Simulation summary

CaF2 (calcium fluoride) [Fm-3m]; PBE (remark: without LO-TO splitting); highest phonon wavenumber at q = 0 (without LO–TO splitting): 307 cm^-1; vs measured: highest zone-centre phonon = 323 cm⁻¹ (fluorite, single crystal, 300 K, Raman spectroscopy)